Computed values

Ba4BiAsO (space group Cmcm) | r²SCAN+rVV10 (remark: has imaginary modes; without LO-TO splitting) | highest-frequency Γ mode without LO–TO splitting: 367 cm⁻¹
orthorhombic LiH2AsO4 (space group No. 33) | r²SCAN (remark: without LO-TO splitting) | highest-frequency Γ mode without LO–TO splitting: 2854 cm⁻¹
monoclinic Na2CuP4O12 (space group No. 15) | r²SCAN (remark: without LO-TO splitting) | highest-frequency Γ mode without LO–TO splitting: 1309 cm⁻¹
orthorhombic C5H5BF4KNO (space group No. 57) | r²SCAN+rVV10 (remark: without LO-TO splitting) | highest-frequency Γ mode without LO–TO splitting: 3537 cm⁻¹
BaZnGaF7 (space group P21/c) | r²SCAN (remark: without LO-TO splitting) | highest-frequency Γ mode without LO–TO splitting: 557 cm⁻¹
triclinic GaSe2 (space group No. 2) | r²SCAN+rVV10 (remark: without LO-TO splitting) | highest-frequency Γ mode without LO–TO splitting: 316 cm⁻¹
orthorhombic Rb2TiO3 (space group No. 64) | r²SCAN (remark: without LO-TO splitting) | highest-frequency Γ mode without LO–TO splitting: 858 cm⁻¹
monoclinic GaTaO4 (space group No. 12) | r²SCAN (remark: without LO-TO splitting) | highest-frequency Γ mode without LO–TO splitting: 938 cm⁻¹
orthorhombic LiYSiO4 (space group No. 62) | r²SCAN (remark: has imaginary modes; without LO-TO splitting) | highest-frequency Γ mode without LO–TO splitting: 1040 cm⁻¹
orthorhombic Al5O3N3 (space group No. 25) | r²SCAN (remark: without LO-TO splitting) | highest-frequency Γ mode without LO–TO splitting: 1026 cm⁻¹
orthorhombic Lu(OH)2Cl (space group No. 62) | r²SCAN+rVV10 (remark: without LO-TO splitting) | highest-frequency Γ mode without LO–TO splitting: 3707 cm⁻¹
trigonal La6MnSn2S14 (space group No. 143) | r²SCAN (remark: without LO-TO splitting) | highest-frequency Γ mode without LO–TO splitting: 394 cm⁻¹
triclinic BaCoP2O7 (space group No. 2) | r²SCAN+U (remark: without LO-TO splitting) | highest-frequency Γ mode without LO–TO splitting: 1217 cm⁻¹
tetragonal AuSb2O6 (space group No. 136) | r²SCAN (remark: has imaginary modes; without LO-TO splitting) | highest-frequency Γ mode without LO–TO splitting: 759 cm⁻¹
CsH (space group Cmcm) | r²SCAN+rVV10 (remark: without LO-TO splitting) | highest-frequency Γ mode without LO–TO splitting: 535 cm⁻¹
tetragonal La2Zn2SbAsO2 (space group No. 99) | r²SCAN (remark: without LO-TO splitting) | highest-frequency Γ mode without LO–TO splitting: 409 cm⁻¹
monoclinic ordered Ba0.4Sr0.4Ca0.2TiO3 (space group No. 6) | r²SCAN (remark: without LO-TO splitting) | highest-frequency Γ mode without LO–TO splitting: 813 cm⁻¹
rhombohedral ordered Ta0.5Nb1.5P3O12 (space group No. 146) | PBEsol+U (remark: has imaginary modes; without LO-TO splitting) | highest-frequency Γ mode without LO–TO splitting: 1223 cm⁻¹
MgPt3O6 (space group Cmmm) | r²SCAN (remark: without LO-TO splitting) | highest-frequency Γ mode without LO–TO splitting: 739 cm⁻¹
trigonal Gd2TeS2 (space group No. 164) | r²SCAN+rVV10 (remark: without LO-TO splitting) | highest-frequency Γ mode without LO–TO splitting: 279 cm⁻¹
cubic ZrNi4Sn (space group No. 216) | r²SCAN (remark: without LO-TO splitting) | highest-frequency Γ mode without LO–TO splitting: 347 cm⁻¹
monoclinic LiHP2O6 (space group No. 15) | r²SCAN (remark: has imaginary modes; without LO-TO splitting) | highest-frequency Γ mode without LO–TO splitting: 1356 cm⁻¹
monoclinic SrNb2O6 (space group No. 14) | r²SCAN (remark: without LO-TO splitting) | highest-frequency Γ mode without LO–TO splitting: 888 cm⁻¹
scheelite-type YVO4 | r²SCAN (remark: without LO-TO splitting) | highest-frequency Γ mode without LO–TO splitting: 847 cm⁻¹; vs expt.: highest zone-centre phonon = 829 cm⁻¹ (Raman)
rhombohedral SrBiO3 (space group No. 148) | r²SCAN (remark: without LO-TO splitting) | highest-frequency Γ mode without LO–TO splitting: 549 cm⁻¹
TaNiB2 (space group Pnma) | r²SCAN (remark: without LO-TO splitting) | highest-frequency Γ mode without LO–TO splitting: 758 cm⁻¹
orthorhombic MnTi2SbO8 (space group No. 65) | r²SCAN+U (remark: without LO-TO splitting) | highest-frequency Γ mode without LO–TO splitting: 778 cm⁻¹
YMgNi4 (space group F-43m) | r²SCAN (remark: without LO-TO splitting) | highest-frequency Γ mode without LO–TO splitting: 298 cm⁻¹
D023 MnPd3 (space group No. 139) | r²SCAN (remark: without LO-TO splitting) | highest-frequency Γ mode without LO–TO splitting: 216 cm⁻¹
La3WO6(BO3) (space group P63) | r²SCAN (remark: without LO-TO splitting) | highest-frequency Γ mode without LO–TO splitting: 1285 cm⁻¹
hexagonal DyCo3B2 (space group No. 191) | r²SCAN (remark: without LO-TO splitting) | highest-frequency Γ mode without LO–TO splitting: 607 cm⁻¹
rhombohedral ordered Mg0.5Zn0.5Te0.5Se0.5 (space group No. 160) | r²SCAN+rVV10 (remark: without LO-TO splitting) | highest-frequency Γ mode without LO–TO splitting: 276 cm⁻¹